## NbW3Ti2C3 (P3m1)
PET-MAD-S 1.6 (machine-learned potential) results
remark: without LO-TO splitting
top zone-centre optical mode: 659 cm^-1

## Ta2In (I4/mmm), on the lattice of V2In
PBEsol results
remark: without LO-TO splitting
top zone-centre optical mode: 235 cm^-1

## WNbMo4 (P-3m1)
HISS results
remark: without LO-TO splitting
top zone-centre optical mode: 266 cm^-1

## TiVW2 (Cmmm)
MACE-MPA-0 (machine-learned potential) results
remark: without LO-TO splitting
top zone-centre optical mode: 254 cm^-1

## HgGaS2 (I4/mcm), on the lattice of InGaS2
PET-OMAD-S (machine-learned potential) results
remark: without LO-TO splitting
top zone-centre optical mode: 342 cm^-1

## tetragonal SrHfO3 (I4/mcm), +4.5% biaxial strain in the (100) plane
r2SCAN results
remark: without LO-TO splitting
top zone-centre optical mode: 771 cm^-1

## Ti3TaIn2 (P4/mmm)
r2SCAN results
remark: without LO-TO splitting
top zone-centre optical mode: 250 cm^-1

## VTaNbC3 (Imm2)
PET-OMat-S (machine-learned potential) results
remark: without LO-TO splitting
top zone-centre optical mode: 678 cm^-1

## EuCuSF (P4/nmm)
SevenNet-l3i5 (machine-learned potential) results
remark: without LO-TO splitting
top zone-centre optical mode: 289 cm^-1

## In4PAsSb2 (Pmm2)
optPBE-vdW results
remark: without LO-TO splitting
top zone-centre optical mode: 264 cm^-1

## Zn6Ag2B (Fm-3m)
PET-MAD-S 1.6 (machine-learned potential) results
remark: without LO-TO splitting
top zone-centre optical mode: 523 cm^-1

## Ca2Zn3CdSe4Te2 (P1)
MACE-MPA-0+D3(BJ) (machine-learned potential) results
remark: without LO-TO splitting
top zone-centre optical mode: 238 cm^-1

## WGe2 (I4/mmm)
SevenNet-0 (machine-learned potential) results
remark: without LO-TO splitting
top zone-centre optical mode: 196 cm^-1

## Li2YO6I (R-3)
SevenNet-0+D3(BJ) (machine-learned potential) results
remark: without LO-TO splitting
top zone-centre optical mode: 675 cm^-1

## rocksalt SrO, -0.8% uniaxial strain along [111]
PBEsol results
remark: without LO-TO splitting
top zone-centre optical mode: 209 cm^-1
measured: unstrained SrO (Fm-3m): highest zone-centre phonon 227 cm⁻¹ (infrared dielectric response)

## HfV2In4 (I4/mmm)
HSE06 results
remark: without LO-TO splitting
top zone-centre optical mode: 268 cm^-1

## Ga2Al2PAs3 (R3m)
r2SCAN results
remark: without LO-TO splitting
top zone-centre optical mode: 386 cm^-1

## ordered CrS1.5Se0.5 (P3m1), at 6 GPa
r2SCAN+D3(BJ) results
remark: without LO-TO splitting
top zone-centre optical mode: 527 cm^-1

## Hf2Ti3VN6 (P-3m1)
PBEsol results
remark: without LO-TO splitting
top zone-centre optical mode: 590 cm^-1

## Cd2Zn4Se3Te3 (P3m1)
PET-OMAD-S (machine-learned potential) results
remark: without LO-TO splitting
top zone-centre optical mode: 224 cm^-1

## Mg3Rh2PdIn3 (P-62m)
PET-OMat-S (machine-learned potential) results
remark: without LO-TO splitting
top zone-centre optical mode: 285 cm^-1

## YPdAs (P63mc)
r2SCAN results
remark: without LO-TO splitting
top zone-centre optical mode: 214 cm^-1

## Ni2AuSn (Fm-3m)
PET-OMAD-S (machine-learned potential) results
remark: without LO-TO splitting
top zone-centre optical mode: 204 cm^-1

## Li2O (Fm-3m), +1% uniaxial strain along [001]
PBEsol results
remark: without LO-TO splitting
top zone-centre optical mode: 540 cm^-1
measured: unstrained Li2O (antifluorite, Fm-3m): highest zone-centre phonon 520 cm⁻¹ (powder, Raman spectroscopy)

## Cd6PbTe7 (R3m)
PBEsol results
remark: without LO-TO splitting
top zone-centre optical mode: 157 cm^-1

## HfSeH2 (R-3m), -3% biaxial strain in the (0001) plane
vdW-DF3-opt1 results
remark: without LO-TO splitting
top zone-centre optical mode: 1520 cm^-1

## LaPd2Sn2 (C2/m)
PBEsol results
remark: without LO-TO splitting
top zone-centre optical mode: 203 cm^-1

## KMg4As3 (R-3m), on the lattice of KMg4Sb3
PBEsol results
remark: without LO-TO splitting
top zone-centre optical mode: 318 cm^-1

## orthorhombic V2O5 (Pmmn)
r2SCAN results
remark: without LO-TO splitting
top zone-centre optical mode: 1055 cm^-1
measured: highest zone-centre phonon 992 cm⁻¹ (Raman spectroscopy)

## Ru2NiGa (P4/mmm)
PET-OMat-S (machine-learned potential) results
remark: without LO-TO splitting
top zone-centre optical mode: 264 cm^-1

## ordered Be2Ge0.5Sn0.5 (R-3m)
PBEsol results
remark: without LO-TO splitting
top zone-centre optical mode: 490 cm^-1

## MgHgS2 (Pmc21)
r2SCAN results
remark: without LO-TO splitting
top zone-centre optical mode: 347 cm^-1